Simulation summary

DFT (PBEsol) predicts that trigonal InGaPSb (P3m1, trigonal) (+2.4% biaxial strain parallel to (0001)) (remark: without LO-TO splitting) has a top zone-centre optical mode of 320 cm-1. GFN1-xTB (tight binding) predicts that rhombohedral ordered Ge0.75Si0.25 (R3m, rhombohedral) (+2.4% [0001]/[11-20] shear strain) (remark: without LO-TO splitting) has a top zone-centre optical mode of 325 cm-1. PET-OMAD-S (machine-learned potential) predicts that cubic silver selenide (Fm-3m, cubic) (+2.4% (001) biaxial strain, out-of-plane dimension fixed) (remark: without LO-TO splitting) has a top zone-centre optical mode of 65 cm-1. r2SCAN+D3(BJ) gives trigonal SiH (P-3m1, trigonal) (-3% biaxial strain parallel to (0001)) (remark: without LO-TO splitting) a top zone-centre optical mode of 2207 cm-1. DFT (PBE) predicts that a free-standing 2D crystal of gallium(II) sulfide (remark: without LO-TO splitting) has a top zone-centre optical mode of 348 cm-1. DFT-LDA predicts that a free-standing 2D crystal of ordered GaSe0.5S0.5 (remark: without LO-TO splitting) has a top zone-centre optical mode of 346 cm-1. rigid-ion Morse (force field) predicts that cubic BST50 (Fm-3m, cubic) (remark: without LO-TO splitting) has a top zone-centre optical mode of 812 cm-1. DFT-LDA gives orthorhombic Sc2AlN3 (Immm, orthorhombic) (remark: without LO-TO splitting) a top zone-centre optical mode of 643 cm-1. DFT (PBE) gives SiGe (P63mc) (-4.5% biaxial strain in the (0001) plane) (remark: doubtful: differences from other cells or methods may come from unequal k-meshes, smearings or other settings; without LO-TO splitting) a top zone-centre optical mode of 514 cm-1. Measurements on Si0.5Ge0.5 (diamond-type random alloy, Fd-3m) find a highest zone-centre phonon of 490 cm⁻¹ (film, 300 K, Raman scattering). rVV10 gives hexagonal Al2B2N3P (P-6m2, hexagonal) (remark: without LO-TO splitting) a top zone-centre optical mode of 1064 cm-1. rVV10 gives alpha-tin selenide (+2.4% [001]/[100] shear strain) (remark: without LO-TO splitting) a top zone-centre optical mode of 173 cm-1. r2SCAN+rVV10 gives CdCl2-type nickel chloride (R-3m, rhombohedral) (-2% biaxial strain parallel to (0001)) (remark: without LO-TO splitting) a top zone-centre optical mode of 289 cm-1. DFT (PBE) predicts that a free-standing 2D crystal of HfSSe (+0.75% in-plane biaxial strain) (remark: without LO-TO splitting) has a top zone-centre optical mode of 298 cm-1. MACE-MPA-0 (machine-learned potential) predicts that rocksalt indium nitride (uniaxial [001] strain of +1.5%) (remark: without LO-TO splitting) has a top zone-centre optical mode of 231 cm-1. In experiments on InN (F-43m), the highest zone-centre phonon is 457 cm⁻¹ (film, Raman scattering). SevenNet-l3i5+D3(BJ) (machine-learned potential) gives half-Heusler ScPdSb (F-43m, cubic) (remark: without LO-TO splitting) a top zone-centre optical mode of 220 cm-1. PET-OMat-S (machine-learned potential) predicts that BaHg (Pm-3m) (+2% biaxial strain in the (001) plane, other dimensions held) (remark: without LO-TO splitting) has a top zone-centre optical mode of 57 cm-1. DFT (PBEsol) predicts that δ-tungsten mononitride (P-6m2, hexagonal) (remark: without LO-TO splitting) has a top zone-centre optical mode of 499 cm-1. MACE-MPA-0 (machine-learned potential) predicts that orthorhombic Na2Bi2O3Se (Imm2, orthorhombic) (remark: without LO-TO splitting) has a top zone-centre optical mode of 407 cm-1. SevenNet-l3i5 (machine-learned potential) predicts that tetragonal SnSrTi2O6 (P4mm, tetragonal) (remark: without LO-TO splitting) has a top zone-centre optical mode of 838 cm-1. PET-OMAD-S (machine-learned potential) predicts that wurtzite CdSe (P63mc) (-1.2% biaxial strain in the (0001) plane) (remark: without LO-TO splitting) has a top zone-centre optical mode of 186 cm-1. PET-MAD-S 1.6 (machine-learned potential) predicts that monoclinic TiNb5W2C4 (Pm, monoclinic) (remark: without LO-TO splitting) has a top zone-centre optical mode of 648 cm-1. SevenNet-0+D3(BJ) (machine-learned potential) gives trigonal ZrTiS2Se2 (P3m1, trigonal) (-3% biaxial strain parallel to (0001)) (remark: without LO-TO splitting) a top zone-centre optical mode of 358 cm-1. DFT (PBE) predicts that tetragonal CaSnZr2O6 (P4/mmm, tetragonal) (remark: without LO-TO splitting) has a top zone-centre optical mode of 765 cm-1. DFT (PBEsol) predicts that orthorhombic thorium ditelluride (Pnma, orthorhombic) (remark: without LO-TO splitting) has a top zone-centre optical mode of 158 cm-1.